First-principles data

rutile NbO2 (P42/mnm), at 2.5 GPa by DFT-r2SCAN -> mean atomic volume 12 Å3/atom; vs measured: NbO2 (I41/a) at ambient pressure: volume 11.72 Å³/atom (diffraction)
Al3GaAsSb3 (Pmm2) by HSE12 -> calculated energy gap 1.4 eV
O₂Ti(B), -0.5% uniaxial strain parallel to [010] by DFT-PBEsol -> lowest ω_opt(Γ) (< 0 if imaginary) 124.3 1/cm, mean high-frequency relative permittivity 6.066, n_avg (long-wavelength limit, mean over directions) 2.463; vs measured: unstrained TiO2 (phase not stated): refractive index 2.71 (average index); unstrained TiO2 (rutile, P42/mnm): electronic permittivity 7.37 (weighted mean over directions)
Li₂PbSe₄Th (P2/m) by DFT-r2SCAN (remark: without LO-TO splitting) -> highest-frequency Γ mode without LO–TO splitting 233 1/cm